## AsSbSeTe2, 2D form
HSE06 hybrid DFT results
calculated lowest direct bandgap: 1.146 eV

## seifertite (SiO2) [Pbcn]
DFT-LDA results
calculated lowest direct bandgap: 5.264 eV
lab value: SiO2 (P42/mnm): optical gap = 8.75 eV (single crystal, 290 K, optical absorption threshold)

## CdZn2O3 [Cm]
RPBE results
calculated lowest direct bandgap: 0.353 eV

## CaVAsO6 [Cm], (001) plane strained biaxially by -0.5%
r2SCAN meta-GGA results
calculated lowest direct bandgap: 2.606 eV

## La2ScInO6 [P21/c], +2.25% [010]/[001] shear strain
PBE0 results
calculated lowest direct bandgap: 5.753 eV

## ordered SnS0.5Se0.5, 2D form
HSE06@PBE results
calculated lowest direct bandgap: 1.553 eV

## ordered W0.5Mo0.5S2, 2D form, uniaxially strained in-plane by -1%, normal to a shortest lattice vector
DFT (PBEsol) results
calculated lowest direct bandgap: 1.832 eV

## BaAl2SnO6 [R3], same cell size and shape as PbAl2SnO6
PBE0@PBE results
calculated lowest direct bandgap: 4.069 eV